Calculated properties

crystal, symmetry, functional, atomic volume [Å³ per atom], lab value
BaMg₃, "Fm3̄m, cubic", r2SCAN, 30.5, -
RuAl₃, "P4₂/mnm, tetragonal", PET-OMat-S (machine-learned potential), 17.6, -
orthorhombic Sb₂S₃, -, MACE-MPA-0+D3(BJ) (machine-learned potential), 24.0, volume = 24.41 Å³/atom (diffraction)
Hf6CuZn5, Immm, r2SCAN, 17.5, -
MgCd₂HgTe₄, "P3m1, trigonal", r2SCAN, 35.0, -
TiPtAu, "I4mm, tetragonal", PBEsol, 15.8, -
La₆Ag₂Zn, "P3̄m1, trigonal", PBEsol, 28.7, -
MgZrPdCu, "F4̄3m, cubic", EAM (force field), 17.5, -
Mg₂Pd₂Ag₃Au₉, "C2, monoclinic", PBEsol, 16.5, -
Hf₃Zr₄Sc₅Co₂Bi₄, "Amm2, orthorhombic", HSE06, 21.8, -
RuRh₃, "Pm3̄m, cubic", PBEsol, 13.5, -
Ta₄ReWMn₂, "Pmm2, orthorhombic", HSE06, 15.4, -
CaMg₅AlGa, "C2/c, monoclinic", PET-OMat-S (machine-learned potential), 23.6, -
IrCuS₃, "C2/m, monoclinic", r2SCAN, 17.2, -
Mg₃RuPd₂Sn₃, "P6̄2m, hexagonal", r2SCAN, 18.6, -
CaMgAg5, I-4m2, BEEF-vdW, 21.2, -